Calculated properties

[BEEF-vdW] Al₃TiRh₄ (P4/mmm): density of electronic states g(E) within roughly 0.2 eV on either side of the Fermi level = 0.567 states/eV per atom
[MACE-MPA-0 (machine-learned potential)] VMo₃ (P4/mmm): modulus of rigidity (Hill average) = 97.24 GPa, polycrystalline Young's modulus (Hill) = 262.5 GPa, C11 = 412.3 GPa, C12 = 275.8 GPa, C13 = 185.9 GPa, C33 = 504.3 GPa
[MS1] HfTa₃Nb₂Au₂ (I4mm): density of electronic states g(E) within roughly 0.4 eV on either side of the Fermi level = 0.822 states/eV per atom, enthalpy of mixing ΔH_mix from the P4/mmm end members Ta₂NbAu and Hf₂NbAu = -4.414 meV atom⁻¹
[r2SCAN+rVV10] ordered Ga₀.₄Sc₀.₄Al₀.₂N (R3m) (remark: doubtful: it includes the strain energy of another functional's geometry): formation enthalpy = -1.3 eV atom⁻¹
[LDA] KF2 (R-3m): calculated lowest direct band-gap energy E_dir = 1.705 eV
[vdW-DF3-opt1] CsMg4PAs2 (P4/mmm), -2% biaxial strain in the (100) plane (remark: without LO-TO splitting): top zone-centre optical mode = 325 cm-1
[SevenNet-0 (machine-learned potential)] SrNiSiN (P4/nmm) (remark: doubtful: it relaxed to a cell whose proportions differ from the given one's by over 8%; without LO-TO splitting): top zone-centre optical mode = 749 cm-1
[PBEsol] WNi₆Zn (P4/mmm), +2% biaxial strain in the (001) plane: average volume per atom = 11 Å3/atom
[QSGW] rhombohedral LaAlO₃ (R3̄c), +0.75% shear strain between [1-100] and [11-20] (remark: doubtful: the cell may not be fully relaxed): calculated lowest direct band-gap energy E_dir = 6.292 eV; vs observed: unstrained LaAlO3 (R-3c): band gap = 5.6 eV (single crystal, optical measurement)
[PBEsol] CoAuP (P4/nmm): average volume per atom = 14 Å3/atom
[r2SCAN] YTlSe₂ (P6₃/mmc): unit-cell parameter a = 4.159 Å, cell parameter along the c axis = 15.56 Å, calculated density = 6.430 g/cm3, average distance from each atom to its closest neighbor = 2.990 Å; vs observed: YTlSe2 (monoclinic): density = 6.34 g/cm³ (X-ray)
[r2SCAN] Cs₃RbTlBr₅ (P1) (remark: doubtful): me* = 0.75 m_0
[SOGGA11] ordered LiNi₂As₀.₅P₁.₅ (Amm2): formation enthalpy = -0.6 eV atom⁻¹
[r2SCAN] SrBaAsCl (R3m): wavenumber of the lowest-lying optical phonon at the Brillouin zone centre (negative if imaginary) = 85.22 cm-1, directionally averaged lattice thermal conductivity κL at 300 K = 1.215 W/m-K, κph(300 K) perpendicular to the c axis = 1.467 W/m-K, lattice thermal conductivity κL along c at 300 K = 0.711 W/m-K, mean phonon thermal conductivity κph at 300 K, excluding phonon-isotope scattering = 1.218 W/m-K
[r2SCAN+D3(BJ)] ordered CaGa₀.₅Al₀.₅ (R3m) (remark: doubtful: differences from other cells or methods may come from unequal k-meshes, smearings or other settings; without LO-TO splitting): top zone-centre optical mode = 353 cm-1
[r2SCAN] ordered Mo₀.₇₅W₀.₂₅O₃ (P1): formation enthalpy = -2.1 eV atom⁻¹
[rMS-RPBEl] ordered LiIn₀.₅Ga₀.₅Se₂ (I4̄2m): formation enthalpy = -0.9 eV atom⁻¹
[HSE12s] BaTa₂Se₆ (P3̄1m): C13 = 23.29 GPa, C33 = 30.43 GPa, C44 = 9.59 GPa, ν_VRH = 0.367, longitudinal wave velocity of the polycrystalline aggregate = 2.868 km s⁻¹, transverse acoustic velocity vT in polycrystalline form = 1.314 km s⁻¹
[PBEsol] In₂MnCdF₆ (Fm3̄m) (remark: not the ground state): total magnetic moment per atom = 0.5 μ_B/atom
[r2SCAN] ordered Ga₀.₇₅Al₀.₂₅P₀.₅As₀.₅ (Pmm2), at 0.5 GPa: average volume per atom = 21 Å3/atom
[PBEsol] PdPt₇Si₄ (I4̄2m): density of electronic states g(E) within roughly 0.4 eV on either side of the Fermi level = 0.279 states/eV per atom
[PET-OMAD-S (machine-learned potential)] CaSnTe₂ (P4/mmm): average volume per atom = 31 Å3/atom
[HSE06] Ga₄Al₃NP₆ (R3m): formation enthalpy = -0.5 eV atom⁻¹
[PBEsol] MoCo3 (I4/mmm): calculated density = 10.08 g/cm3, average distance from each atom to its closest neighbor = 2.513 Å, unit-cell parameter a = 3.556 Å, cell parameter along the c axis = 7.103 Å, mean Co-site bond distance (CN = 12) = 2.513 Å
[PET-OMat-S (machine-learned potential)] half-Heusler HfPdSn (F-43m), -1.2% biaxial strain in the (111) plane: average volume per atom = 21 Å3/atom; vs observed: unstrained HfPdSn (F-43m): volume = 20.83 Å³/atom (diffraction)
[PET-OMat-S (machine-learned potential)] TaNb₄VC₃ (P3m1): formation enthalpy = -0.5 eV atom⁻¹
[r2SCAN+SOC] ordered AgGaSe₀.₅S₀.₅Te (C2): me* = 0.11 m_0
[PET-OMat-S (machine-learned potential)] chalcopyrite MgSiP₂: average volume per atom = 21 Å3/atom; vs observed: volume = 20.65 Å³/atom (diffraction)
[r2SCAN] Sc₃In₂YN₆ (P2/m) (remark: doubtful): hole effective mass (harmonic mean over directions) = 0.681 m_0
[LDA] ScZn3AlO6 (R3m): average volume per atom = 11 Å3/atom
[SevenNet-l3i5 (machine-learned potential)] Li₅TlO₄ (P2/m) (remark: without LO-TO splitting): top zone-centre optical mode = 555 cm-1
[SOGGA] ordered PbZnS₁.₅Te₀.₅ (R3m): formation enthalpy = -0.4 eV atom⁻¹